Calculated properties

[rigid-ion Morse (force field)] rhombohedral Co2ZrTiO6 in R3 (remark: without LO-TO splitting): highest optical phonon frequency at Γ = 788 1/cm
[PET-MAD-S 1.6 (machine-learned potential)] cubic Rb2PbClF6 in Fm-3m (remark: without LO-TO splitting): highest optical phonon frequency at Γ = 494 1/cm
[MACE-MPA-0 (machine-learned potential)] trigonal Pb4AlGa3Si4H4 in P3m1 (remark: doubtful: it relaxed to a cell whose proportions differ from the given one's by over 8%; without LO-TO splitting): highest optical phonon frequency at Γ = 1245 1/cm
[SevenNet-0 (machine-learned potential)] orthorhombic GeSi2N4 in Imma, under biaxial strain of +1.6% in the (001) plane (remark: without LO-TO splitting): highest optical phonon frequency at Γ = 869 1/cm
[DFT-PBEsol] trigonal MgCdTe2 in P3m1, (0001) in-plane biaxial strain of +1.5%, no out-of-plane cell relaxation (remark: without LO-TO splitting): highest optical phonon frequency at Γ = 235 1/cm
[MACE-MPA-0 (machine-learned potential)] hexagonal La2Ni8GaCu in P-6m2 (remark: without LO-TO splitting): highest optical phonon frequency at Γ = 276 1/cm
[DFT (LDA)] orthorhombic TiNbSi2 in Pmmm, -1.5% uniaxial deformation along [010] (remark: without LO-TO splitting): highest optical phonon frequency at Γ = 410 1/cm
[DFT-PBEsol] AlB2-type TiB2 in P6/mmm (remark: without LO-TO splitting): highest optical phonon frequency at Γ = 902 1/cm
[GFN1-xTB (tight binding)] hexagonal GeC in P63/mmc (remark: doubtful: it relaxed to a cell whose proportions differ from the given one's by over 8%; without LO-TO splitting): highest optical phonon frequency at Γ = 808 1/cm
[DFT-PBE] Al2GaNP2 in P3m1 (remark: without LO-TO splitting): highest optical phonon frequency at Γ = 668 1/cm
[GFN1-xTB (tight binding)] GeSi7 in Pm, -2.4% uniaxial strain along [001] (remark: without LO-TO splitting): highest optical phonon frequency at Γ = 456 1/cm
[PET-OMAD-S+D3(BJ) (machine-learned potential)] wurtzite GaAs in P63mc (remark: without LO-TO splitting): highest optical phonon frequency at Γ = 266 1/cm [experimental value: GaAs (P63mc): highest zone-centre phonon = 267 cm⁻¹ (nanostructure, Raman scattering at room temperature)]
[DFT-PBE] C40 TaGe2 (remark: without LO-TO splitting): highest optical phonon frequency at Γ = 239 1/cm
[PET-MAD-S 1.6 (machine-learned potential)] tetragonal Sc3InAl2N6 in P4mm, under biaxial strain of +0.8% in the (001) plane (remark: without LO-TO splitting): highest optical phonon frequency at Γ = 821 1/cm
[PET-OMat-S (machine-learned potential)] orthorhombic Sn2GeSi in Pmm2 (remark: without LO-TO splitting): highest optical phonon frequency at Γ = 325 1/cm
[MEAM (force field)] trigonal Co3Pd in P-3m1 (remark: without LO-TO splitting): highest optical phonon frequency at Γ = 311 1/cm